Simulation summary

monoclinic KCu<sub>2</sub>H<sub>3</sub>P<sub>2</sub>O<sub>8</sub>F<sub>2</sub> (C2/m, No. 12) / DFT-r2SCAN / elastic constant C<sub>46</sub> 0.3 GPa
monoclinic Rb<sub>3</sub>TlNp<sub>2</sub>Se<sub>6</sub> (C2/m, No. 12) / r²SCAN+rVV10 / electron effective mass m<sub>n</sub>* (density of states) 13 m_0 / effective DOS N<sub>c</sub> (T = 300 K) 1.2e+21 per cm³ / CB1–CB2 separation within the CBM spin channel 0.05 eV / hole effective mass 1.8 m_0 / DOS effective mass m*<sub>DOS</sub> (holes) 2.2 m_0 / N<sub>v</sub> at 300 K 8.2e+19 per cm³
cristobalite-like GeSe<sub>2</sub> (I-42d, No. 122) / GW (G₀W₀@r²SCAN) / calculated smallest valence-to-conduction band separation at the same k-point 3.00 eV / renormalisation factor Z at the valence-band maximum 0.76 / Z factor at the conduction band edge 0.78 / calculated E<sub>g</sub> (with SOC) 2.72 eV / calculated minimum direct band gap with spin-orbit coupling 2.93 eV; vs experiment: GeSe2 (P21/c): band gap = 2.74 eV (at an unstated temperature)
trigonal AcCoTcO<sub>6</sub> (P312, No. 149) / r²SCAN+U / electron effective mass m<sub>n</sub>* (density of states) 14 m_0 / effective DOS N<sub>c</sub> (T = 300 K) 1.3e+21 per cm³ / CB1–CB2 separation within the CBM spin channel 0.00 eV / hole effective mass 10 m_0 / DOS effective mass m*<sub>DOS</sub> (holes) 10 m_0 / N<sub>v</sub> at 300 K 8.4e+20 per cm³
triclinic Cs<sub>6</sub>U<sub>5</sub>O<sub>12</sub>(AsO<sub>4</sub>)<sub>4</sub> (P-1, No. 2) / r²SCAN shifted to the HSE06 gap / long-wavelength limit of the optical refractive index n<sub>∞</sub> 1.76 / high-frequency dielectric constant ε<sub>∞</sub> 3.10 / n(589 nm) 1.79 / double refraction at long wavelengths 0.081 / birefringence (λ = 589 nm) 0.069 / Abbe no. 33
cubic RuRhP (F-43m, No. 216) / DFT-HSE06 / calculated band-gap energy 0.00 eV
tetragonal Ca<sub>2</sub>BeSi<sub>2</sub>O<sub>7</sub> (P-42<sub>1</sub>m, No. 113) / DFT-r2SCAN / energy spacing of the two uppermost valence bands 0.00 eV
Ti3Mn2Cu (P4/mmm) / DFT-r2SCAN / λ<sub>dip</sub> (reflectance) 470 nm / reflectance at the dip 41 %
tetragonal UPS (P4/nmm, No. 129) / DFT-r2SCAN / R at λ = 450 nm 30 % / R at λ = 550 nm 32 % / R at λ = 633 nm 44 % / R at λ = 650 nm 46 %
Ca2In3Ge2 (Cmmm) / DFT-r2SCAN / ΔH<sub>f</sub> -0.42 eV/atom
La5Al2Te2 (Cmce) / r²SCAN+rVV10 / ρλ product along the least favorable axis 58.2 ×10⁻¹⁶ Ω m² / current spin polarization 19 %
monoclinic PdAuSb<sub>4</sub> (P2<sub>1</sub>/c, No. 14) / DFT-r2SCAN / plasma energy 4.07 eV / Fermi-surface rms average of v<sub>F</sub> 5.82 ×10⁵ m/s / interconnect figure of merit ρλ 18.6 ×10⁻¹⁶ Ω m² / ω<sub>p</sub>,min 3.92 eV / maximum plasma frequency 4.18 eV / electrical resistivity times electron mean free path (ρ·λ) for transport along the best axis 17.3 ×10⁻¹⁶ Ω m²
rhombohedral PtAu<sub>3</sub> (R-3m, No. 166) / DFT-r2SCAN (remark: metallic, and in good metals electrons carry most of the heat) / bulk modulus divided by modulus of rigidity 5.70 / longitudinal speed of sound 3.40 km s⁻¹ / transverse sound velocity 1.28 km s⁻¹ / mean acoustic wave velocity 1.45 km s⁻¹ / T<sub>D</sub> 169 K / glass limit of κ<sub>lat</sub> 0.50 W/m-K
La4CoIr (Cmmm) / DFT-r2SCAN / interband imaginary permittivity ε″ at 3 eV 11 / interband imaginary permittivity ε″ at 5 eV 5.4
CaMgCu2 (Pnma) / DFT-r2SCAN / unscreened free-carrier plasma energy ħω_p 4.29 eV / lowest unscreened intraband plasma energy over electric-field directions 2.84 eV / energy of the lowest-lying plasmon 11.20 eV / plasmonic FOM (−Re ε/Im ε) at 633 nm 1.8 / fraction of incident sunlight absorbed by an opaque specimen 22 % / light transmittance τ<sub>v</sub> of a 10 nm layer 40 %
tetragonal CaSiP<sub>2</sub> (I-42d, No. 122) / DFT-HSE06 / calculated band-gap energy 2.05 eV